We ran PBE on SiGe [Pm] and found that its energy of formation is 0.03 eV/atom.
When gallium phosphide [Pa-3] (using the GaAs cell parameters) is calculated with PET-OMAD-S (machine-learned potential), the lowest optical phonon at the zone centre (negative if imaginary) is 84.93 cm⁻¹.
We ran PET-OMat-S+D3(BJ) (machine-learned potential) on GeTi3O8 [P312] (remark: without LO-TO splitting) and found that its top optical phonon is 1006 cm-1.
We ran PBE on ordered Li3P0.5As0.5 [P-6m2] (+1.5% biaxial strain parallel to (10-10)) and found that its lattice constant c is 7.817 Å, its density is 1.923 g/cm³, its mean distance to the nearest neighbour is 2.525 Å, its shortest distance from As to its first shell of neighbours is 2.490 Å, its longest distance from As to its first shell of neighbours is 2.852 Å and its strain normal to the (10-10) plane is -0.402 %.
When ordered Zn0.5Cd0.5WO3 [R32] (-3% biaxial strain parallel to (0001)) is calculated with PBEsol, the volume is 11.1 Å³/atom.
When tetragonal sodium niobate [P4/mbm] is calculated with MACE-MPA-0 (machine-learned potential), the volume is 12.5 Å³/atom. Experimentally, NaNbO3 (Pbcm) has a volume of 11.88 Å³/atom (diffraction).
We ran PBEsol on barium titanate [Amm2] (+2.4% biaxial strain parallel to (001)) and found that its lowest optical phonon at the zone centre (negative if imaginary) is -218.7 cm⁻¹, its mean electronic relative permittivity is 5.919 and its long-wavelength refractive index (mean over directions) is 2.433. Measurements on unstrained BaTiO3 (P4mm) find an electronic permittivity of 5.8 (square of refractive index). Measurements on unstrained BaTiO3 (orthorhombic, Amm2) find a refractive index of 2.395 (at 589 nm, least principal value).
When a sheet of HfZrP2Br2 (on the lattice of HfZrP2Cl2) is calculated with PBEsol (remark: doubtful), the electron affinity is 4.58 eV.
When SnSiO4 [Cmmm] (+1% uniaxial strain along [001], other dimensions held) is calculated with GW (G0W0@PBE), the computed smallest direct gap is 3.512 eV.
When YGaAl2N4 [C2/m] is calculated with PBEsol, the bulk modulus is 206 GPa.
We ran LDA on Sn2STe [P4/nmm] (at 3 GPa) and found that its volume is 25.7 Å³/atom.
We ran vdW-DF2 on B2NP [P-6m2] and found that its computed band gap is 0.20 eV.
When HfWS2Se2 [P3m1] (under 1 GPa) is calculated with vdW-DF-cx, the density of states within about 0.4 eV of the Fermi level is 0.187 states/eV per atom.
We ran LDA on ordered AlSe0.5S0.5 [P-6m2] (using the Ga2SeS cell parameters) and found that its lowest optical phonon at the zone centre (negative if imaginary) is 29.03 cm⁻¹.
We ran RPBE on a sheet of GeSb2Se2Te2 (-1.5% biaxial strain in its plane) (remark: doubtful) and found that its ionization energy is 5.43 eV.
We ran PBE on ordered ZnSn0.5Ge0.5N2 [Pc] and found that its mean electron mass is 0.09 m_e.
We ran PBE+D3(BJ) on lithium hexafluorostannate [P-31m] and found that its energy of formation is -2.97 eV/atom.
We ran vdW-DF-cx on ScAu2FeO4 [C2/m] (+1% biaxial strain parallel to (001)) (remark: doubtful: the gap is so narrow that the bands may be crossed or inverted) and found that its computed band gap is 0.12 eV.
When Ba3HfTi2O9 [Pmm2] (+1.6% uniaxial strain along [010], other dimensions held) is calculated with r²SCAN (remark: doubtful), the hole mass (harmonic mean over directions) is 1.309 m_e.
When ordered HgTe0.25Se0.25S0.5 [Cm] is calculated with SevenNet-l3i5 (machine-learned potential), the lowest optical phonon at the zone centre (negative if imaginary) is 13.64 cm⁻¹.
We ran r²SCAN on ordered GeZr0.5Ti0.5O4 [P2] ((001)-plane biaxial strain: +1.5%, cell clamped out of plane) and found that its mean distance to the nearest neighbour is 1.935 Å, its shortest distance from Ge to its first shell of neighbours is 1.898 Å and its longest distance from Ge to its first shell of neighbours is 1.986 Å.
We ran r²SCAN on Ta [Fm-3m] and found that its density is 16.08 g/cm³, its mean distance to the nearest neighbour is 2.978 Å, its lattice constant a is 4.212 Å and its mean distance from the Ta site to its 12 nearest neighbours is 2.978 Å. In the lab, Ta (Im-3m) shows a density of 16.6 g/cm³ (bulk).
When Sr4Cr2O7 [Cmce] is calculated with PBE+U, the largest spin moment on one atom is 2.900 μB.
When RbAgO [I4/mmm] is calculated with r²SCAN, the mean electron mass is 0.57 m_e.